Calculated properties

NaGaSb4 (Pnma, no. 62), temperature: 600, bands: hse06, carriers: electrons, doping: 19; r2SCAN's bands fitted to HSE06's (with spin-orbit coupling); band gap of the bands used, in HSE06 with spin-orbit coupling: 0.49 eV
KAgTa2Si4O14 (P21, no. 4); r2SCAN; bulk modulus: 93 GPa
AgNbS2 (R3m, no. 160); r2SCAN+rVV10; density: 6.09 g/cm³; energy above competing phases: 24 meV/atom; cohesive energy: 4.93 eV/atom
K2BaTe (I4/mmm, no. 139), spin-orbit: if heavy; the Boltzmann equation for a metal (on r2SCAN's electron-phonon coupling, with PBEsol's spin-orbit correction); phonon-limited resistivity at 300 K in r2SCAN, with any correction for spin-orbit coupling: 19.42 μΩ cm; phonon-limited resistivity at 300 K along the best direction: 13.02 μΩ cm; ratio of the highest to the lowest resistivity by direction: 89.67; mean free path of electrons at 300 K in r2SCAN, with any correction for spin-orbit coupling: 23.8 nm; Drude lifetime of the electrons at 300 K in r2SCAN, with any correction for spin-orbit coupling: 43.8 fs; resistivity at 300 K of a square wire 8 nm wide in r2SCAN, with any correction for spin-orbit coupling: 41.7 μΩ cm
Cr2SiB2 (Cmmm, no. 65); r2SCAN; volume: 9 Å³ per atom
Ni2SiO4 (Fd-3m), temperature: 300, grain: 20; Boltzmann equation in the hybrid HSE06; mean width of the phonons, as a share of their frequency, at 300 K by the Boltzmann equation in HSE06: 1.00 %; share of the lattice thermal conductivity that is tunnelling between modes at 300 K by the Boltzmann equation in HSE06: 1.69 %
AsTe2 (P21/c, no. 14); r2SCAN+rVV10; formation energy: 0.0 eV per atom
LaZnSb2 (P21/c); r2SCAN, from the Fermi surface; mean plasma frequency: 3.01 eV
gallium monoselenide (I4/mcm, no. 140); r2SCAN; computed Kane energy of the transition across the least direct gap: 0.00 eV
beryllium dichloride (Pa-3, no. 205); PBE0; volume: 24 Å³ per atom; vs lab value: BeCl2 (Ibam): volume = 22.58 Å³/atom (diffraction)
SnSb2 (P4/mmm, no. 123); r2SCAN+rVV10; spin polarisation of the current, negative for the minority spin: 0.00 %; root-mean-square Fermi velocity: 15.03 10⁵ m/s; lowest plasma frequency of any direction: 9.53 eV; resistivity times mean free path: 8.0 10⁻¹⁶ Ω m²; resistivity times mean free path, along the best axis: 7.8 10⁻¹⁶ Ω m²; resistivity times mean free path, along the worst axis: 8.4 10⁻¹⁶ Ω m²
KMoF7 (R3, no. 146), gap: G0W0; the Bethe-Salpeter equation (on r2SCAN's bands, from G0W0's gap); computed photon energy of the first bright exciton (counted from G0W0's gap): 4.68 eV
Ta2V4O9 (C2/c, no. 15); r2SCAN+U; shear modulus: 78 GPa; Young's modulus: 203 GPa
Cu5ZnO8 (I-4m2, no. 119); r2SCAN+U; shear modulus: 67 GPa; Young's modulus: 179 GPa
HgIn2Se4 (I-4), bands: hse06, direction: fastest, kelvin: 300, field: 20, length: 50; ensemble Monte Carlo (on r2SCAN's valleys corrected by HSE06); maximum drift velocity of electrons: 1.58 10⁷ cm/s; field at which electrons reach 90% of their maximum velocity: 17 kV/cm; field at the electrons' peak velocity: 22 kV/cm; fall of the electrons' velocity between the field of its maximum and twice that field: 30 %; drift velocity of electrons at 20 kV/cm: 1.56 10⁷ cm/s; mean energy of electrons at 20 kV/cm: 0.306 eV
NdAg3As (Cmme, no. 67); BEEF-vdW (remark: 4f moments left out); magnetic moment: 0.0 μB per atom
CdZnAs4 (Cc, no. 9); HSE06; computed least direct gap: 1.67 eV
HgCdS2 (P-4m2, no. 115); HSE06; computed band gap: 1.2 eV
Sb2TeSe2 (Pnma, no. 62); r2SCAN+rVV10; computed band gap: 0.8 eV
Li6Mg2ZnSi3Te12 (I-4, no. 82); r2SCAN; formation energy: -0.7 eV per atom
trimagnesium dibismuthide (P42/nmc, no. 137); r2SCAN; volume: 31 Å³ per atom
YBiHf2O7 (Cc); r2SCAN; bulk modulus: 90 GPa
CaCu5 (P6/mmm, no. 191); PBEsol; phonon-limited resistivity at 300 K along the best direction: 3.85 μΩ cm; ratio of the highest to the lowest resistivity by direction: 1.71; phonon-limited resistivity at 77 K by Ziman's formula: 0.86 μΩ cm; rise of the phonon-limited resistivity with temperature at 300 K: 0.360 % per K; Drude lifetime of the electrons at 300 K: 21.5 fs; plasma energy in PBEsol: 6.54 eV
Sc2InC (P63/mmc, no. 194); PBEsol; shear modulus: 57 GPa; Young's modulus: 141 GPa